DFT results

crystal, symmetry, case, method, remark, result, lab value
Ca2NSbZn, P21/m, -0.5% isotropic strain within the (100) plane, GGA-PBEsol, -, total energy per atom referenced to zero strain 0.413 meV/atom; mean in-plane stress σ∥ (positive = tensile) -0.557 GPa, -
tin diselenide (SnSe2), P21/c, -, rev-vdW-DF2, -, formation energy from the elements -0.26 eV per atom, SnSe2 (P-3m1): formation enthalpy -124.7 kJ/mol (298 K)
yttrium orthoaluminate (YAlO3), R-3c, -, MACE-MPA-0 (machine-learned potential), -, cell volume per atom 10.4 Å³/atom, YAlO3 (P63/mmc): volume 12.34 Å³/atom (diffraction)
ordered Cs0.5Rb1.5S, P-4m2, -, HSE, -, cell volume per atom 41.0 Å³/atom, -
Ba2ScC4 (barium scandium carbide), I4/mmm, -, SevenNet-l3i5 (machine-learned potential), without LO-TO splitting, highest phonon wavenumber at q = 0 (without LO–TO splitting) 513 cm^-1, -
ordered Hf0.25Zr0.75O2, I-42m, "biaxially strained by +1.5% in the (100) plane, cell otherwise fixed", HSE06+BSE, -, ground-state direct-exciton binding energy 0.409 eV; lowest bright exciton energy 5.309 eV; strong-absorption edge at α = 10 × 10⁴ cm⁻¹ 5.174 eV; reflectance at 589 nm 15.55 %; index of refraction at 589 nm 2.302, -
Mg2Pb2SSe3, P3m1, -, HSE, -, formation energy from the elements -0.90 eV per atom, -
C4H4O2, P-1, under an applied pressure of 4 GPa, rVV10, -, effective mass of electrons 2.95 m0, -
LuO7Si2Y, C2, in the unit cell of YLuGe2O7, r²SCAN, doubtful, hole effective mass (harmonic mean over directions) 2.945 m0, -
B1 potassium chloride, -, -, vdW-DF2, -, Hill shear modulus 11.98 GPa; VRH Young's modulus 30.62 GPa; C11 53.73 GPa; C12 7.53 GPa; C44 7.47 GPa, "shear modulus 10 GPa, Young's modulus 25 GPa (cubic, polycrystal, 293 K), C11 40.78 GPa, C12 6.6 GPa (single crystal, 300 K, adiabatic), C44 6.27 GPa (single crystal, 298 K, adiabatic)"
Be4HgSeTe4, Cm, under an applied pressure of 4.5 GPa, B1WC, -, theoretical energy gap 1.61 eV, -
ordered Ag2CdSn0.5Ge0.5S4, Pm, under an applied pressure of 3 GPa, r²SCAN, -, largest Ag–ligand distance in the first coordination shell 2.545 Å; change in cell volume -4.668 %, -
BaSnF6, Fm-3m, -1.6% biaxial strain in the (111) plane, PBEsol+D3(BJ), -, theoretical energy gap 5.88 eV, -
CoPt2Zn intermetallic, P4mm, -, MACE-MPA-0 (machine-learned potential), -, bulk modulus B0 190 GPa, -
Au5Ag4Bi, P3m1, -, GGA-PBEsol, -, mean density of states in a window of roughly ±0.2 eV centred on EF 0.318 states/eV per atom, -
Ag2SeSiSrTe3, P1, -, MACE-MPA-0+D3(BJ) (machine-learned potential), -, "Hill shear modulus 12.43 GPa; VRH Young's modulus 33.38 GPa; ν_VRH 0.343; speed of sound (longitudinal, polycrystalline) 2.928 km s⁻¹; transverse wave speed cT in a polycrystalline solid 1.433 km s⁻¹; Debye temperature derived from elastic moduli 159.3 K", -
MoMnOsZn intermetallic, F-43m, -, GGA-PBEsol, -, "ρ 12.62 g/cm^3; average nearest-neighbor distance 2.590 Å; lattice parameter a 5.981 Å; ⟨dNN⟩ (Os site, 8-fold coordination) 2.590 Å", -
PbSbSe2I, C2/m, -, HSE, -, ρ 6.125 g/cm^3; average nearest-neighbor distance 2.851 Å; lattice parameter a 14.51 Å; b-axis lattice constant 4.194 Å; unit-cell edge length c 10.95 Å; β angle of the conventional unit cell 92.66 degrees, -
CaVCrB6 (calcium vanadium chromium boride), Imm2, -0.8% isotropic strain within the (001) plane, HSE12s, -, cell volume per atom 9.1 Å³/atom, -
CaYLi2Sn2, P-3m1, -, GGA-PBEsol, -, formation energy from the elements -0.65 eV per atom, -
SrAu2Ga2 intermetallic, P4/nmm, -, GGA-PBEsol, -, cell volume per atom 20.9 Å³/atom, -
CaCu2O2, I41/amd, -, GLLB-SC, -, theoretical energy gap 3.18 eV, -
Bi2O9Si3, P63/m, +1.5% isotropic strain within the (10-10) plane, r²SCAN, -, hole effective mass (harmonic mean over directions) 2.265 m0; total energy per atom referenced to zero strain 2.002 meV/atom; mean in-plane stress σ∥ (positive = tensile) 1.841 GPa, -
CsCl-type strontium telluride, Pm-3m, under an applied pressure of 2 GPa, rMGGAC, -, effective mass of electrons 0.39 m0, -